formula & space group & case & method & remark & result & experimental value \\
\hline
ZrPt3Al2 & P63/mmc & Ni substituting for Al, 1 in 12 & r2SCAN+rVV10 & doubtful & substitution energy E$_{sub}$ 1.58 eV & - \\
monoclinic Hf$_{8}$C$_{3}$N$_{2}$ & C2/m & B incorporated on the C sublattice (B$_{\mathrm{C}}$) (site 2 of 2), 1 out of 6 & HSE06 & doubtful: it includes the strain energy of another functional's geometry & substitution energy E$_{sub}$ 0.88 eV & - \\
trigonal In$_{3}$Ni$_{2}$ & P$\bar{3}$m1 & - & SevenNet-0 (machine-learned potential) & - & mean atomic volume 18.1 Å^3/atom & volume 17.65 Å³/atom (diffraction) \\
trigonal CoLiNa$_{2}$H$_{6}$ & P$\bar{3}$m1 & (11$\bar{2}$0) slab, 5.0 Å thick film & HSE06 & - & ionization energy 5.71 eV & - \\
orthorhombic ordered Si$_{0.5}$Ge$_{0.5}$C & Pmn2$_{1}$ & - & r2SCAN+D3(BJ) & - & electron band mass 0.36 m_e & - \\
orthorhombic Al$_{5}$Zn$_{2}$Sr & Immm & (100) slab, 10.4 Å thick film & vdW-DF & doubtful: it includes the strain energy of another functional's geometry & surface formation energy 0.69 J m⁻² & - \\
orthorhombic CoLa$_{2}$O$_{4}$ & Cmce & neutral Co vacancy (V$_{\mathrm{Co}}$), supercell size: 28 atoms & r²SCAN & - & DOS near E$_{F}$ (about ±0.4 eV) 0.040 states/eV per atom; degree of spin polarisation around E$_{F}$ -74.24 %; total magnetic moment per cell 7 μ_B; maximum local spin moment 2.504 μ_B & - \\
triclinic MnAs$_{2}$F$_{12}$ & P$\bar{1}$ & isolated sheet, 2 ML & rVV10 & - & energy of cleavage 0.23 J m⁻² & - \\